Computed values

| crystal | symmetry | case | method | volume [Å³/atom] | experiment |
|---|---|---|---|---|---|
| B20 PtAl | P213 | at 5 GPa | MEAM (force field) | 14.2 | - |
| B2 CoGa | Pm-3m, no. 221 | - | RPBE | 12.3 | volume 11.98 Å³/atom (diffraction) |
| N4Ta3V | P-6m2, no. 187 | - | PET-OMAD-S (machine-learned potential) | 10.1 | - |
| hcp osmium | - | - | optB86b-vdW | 14.2 | volume 13.98 Å³/atom (diffraction) |
| AlIn2N3 | I-4m2, no. 119 | +1.2% [001] uniaxial strain | PET-OMat-S (machine-learned potential) | 14.1 | - |
| β-lithium antimonide | - | under biaxial strain of +0.8% in the (001) plane | MS2 | 17.3 | unstrained Li3Sb (Fm-3m): volume 17.64 Å³/atom (diffraction) |
| AuCu2 | Fd-3m, no. 227 | - | EAM (force field) | 13.6 | - |
| ordered In0.25Ga0.25Al0.5N | I-4, no. 82 | - | PBEsol | 11.8 | - |
| cubic niobium monocarbide | - | - | PBE | 11.3 | volume 11.16 Å³/atom (diffraction) |
| stishovite (silica) | - | +1% [100] uniaxial strain | PBEsol | 7.8 | unstrained SiO2 (P42/mnm): volume 7.75 Å³/atom (diffraction) |
| ZrS | P4/nmm | - | GFN1-xTB (tight binding) | 20.0 | volume 19.88 Å³/atom (diffraction) |
| NaCl (sodium chloride) | - | under 2 GPa pressure | PBE+D3(BJ) | 20.6 | NaCl (Fm-3m) at ambient pressure: volume 22.42 Å³/atom (295 K, diffraction) |
| C2SiTa | P-4m2, no. 115 | - | PBE | 12.5 | - |
| MgSnP | P4/nmm | - | r2SCAN | 22.6 | - |
| AuGaO2 | R-3m, no. 166 | - | PET-OMAD-S (machine-learned potential) | 11.9 | - |
| LiMgPtSn | F-43m | - | PBEsol | 16.5 | volume 16.36 Å³/atom (diffraction) |
| zinc-blende boron phosphide | - | -1.5% [110] uniaxial strain | PET-MAD-S 1.6 (machine-learned potential) | 11.6 | unstrained BP (F-43m): volume 11.68 Å³/atom (diffraction) |
| LiNi2Si | Fm-3m, no. 225 | - | LDA | 9.9 | - |
| ordered Si0.5Ge0.25Sn0.25 | P-4m2, no. 115 | under biaxial strain of -1% in the (001) plane | PBEsol | 23.7 | - |
| 3C-silicon carbide | F-43m, no. 216 | - | r2SCAN | 10.3 | volume 10.35 Å³/atom (diffraction) |
| In2BAs3 | I-4m2 | - | PBE | 23.9 | - |
| NaCl-type scandium monosulfide | - | - | PBE | 17.6 | volume 17.23 Å³/atom (diffraction) |
| L12 Al3Lu | Pm-3m, no. 221 | - | PET-OMAD-S (machine-learned potential) | 17.9 | - |
| Si (silicon) | - | - | PET-OMat-S (machine-learned potential) | 20.4 | volume 20.02 Å³/atom (298 K, diffraction) |
| WC-type zirconium monotelluride | - | -2.4% [0001] uniaxial strain | r2SCAN | 24.2 | unstrained ZrTe (P-6m2): volume 23.63 Å³/atom (diffraction) |
| cubic zirconium monophosphide | - | - | PET-OMAD-S (machine-learned potential) | 17.9 | volume 18.30 Å³/atom (diffraction) |
| 4H-silver | P6_3/mmc, no. 194 | initially P63/mmc | MACE-MPA-0 (machine-learned potential) | 18.0 | volume 18.04 Å³/atom (diffraction) |
| cubic calcium fluoride | - | - | optB88-vdW | 13.7 | volume 13.59 Å³/atom (diffraction) |
| 2H-AgGaO2 | P63/mmc | - | r2SCAN | 12.0 | AgGaO2 (Pna21): volume 13.59 Å³/atom (293 K, diffraction) |
| GeHfNi | F-43m, no. 216 | - | PET-OMAD-S (machine-learned potential) | 16.2 | - |
| GaN (gallium nitride) | - | - | PET-OMat-S+D3(BJ) (machine-learned potential) | 11.5 | volume 11.52 Å³/atom (diffraction) |
| CuW3 | Pm-3m, no. 221 | - | r2SCAN | 14.8 | - |